cubic double perovskite Sr2CrWO6: theory against experiment

Lattice constant a. Calculations give 7.784 Å with DFT-PBEsol. Measurements give 7.832 Å (double perovskite), 7.818 Å (X-ray powder diffraction) and 7.82 Å (polycrystal, X-ray Rietveld refinement).